Task: estimate the PBEsol+SOC result for scandium osmium germanide (ScOs2Ge2) (I4/mmm, No. 139).
Answer: density of electronic states g(E) within roughly 0.2 eV on either side of the Fermi level 0.717 states/eV per atom

Q: What does hybrid DFT (HSE06) give for HfZrGeO6 (I4mm)?
A: The calculated band gap is 1.2 eV.

Q: What does PET-MAD-S 1.6 (machine-learned potential) give for platinum gold antimonide (Pt3AuSb8) (R-3, No. 148) (remark: without LO-TO splitting)?
A: The highest phonon wavenumber at q = 0 (without LO–TO splitting) is 188 cm⁻¹.

Q: What does DFT (r2SCAN) give for LuSF (R-3m, No. 166)?
A: The mean atomic volume is 18 Å3/atom.
When it is measured, the volume is 18.72 Å³/atom (diffraction).

Task: estimate the evGW0@r2SCAN result for GeAsS3 (C2/m) (on the lattice of SiAsS3).
Answer: calculated band gap 2.2 eV

Q: What does DFT (r2SCAN) give for EuHg2 intermetallic (P6/mmm, No. 191) (remark: doubtful: it includes the strain energy of another functional's geometry)?
A: The formation energy per atom is -0.5 eV per atom.

Q: What does DFT (r2SCAN) give for barium iron oxide (Ba3Fe2O5) (Immm, No. 71)?
A: The formation energy per atom is -2.3 eV per atom.

Q: What does PET-MAD-S 1.6 (machine-learned potential) give for ordered Mg0.2Hg0.2Zn0.6S (Imm2, No. 44) (remark: without LO-TO splitting)?
A: The highest phonon wavenumber at q = 0 (without LO–TO splitting) is 391 cm⁻¹.

Task: estimate the SCAN result for SrAs2Se3S (P1) (P1 order with 41% unlike pairs).
Answer: calculated band gap 1.3 eV

Task: estimate the AM05 result for MgAg2SnSe4 (I-42m) (+1.5% biaxial strain in the (110) plane, other dimensions held) (remark: doubtful: the gap is so narrow that the bands may be crossed or inverted).
Answer: calculated smallest direct gap 0.079 eV

Task: estimate the DFT (r2SCAN) result for Co2Ni2Cu3 intermetallic (Imm2, No. 44).
Answer: magnetization M 0.7 μB/atom

Task: estimate the r2SCAN+D3(BJ) result for tantalum gallium selenide (Ta2GaSe2) (R-3m, No. 166).
Answer: formation energy per atom -0.5 eV per atom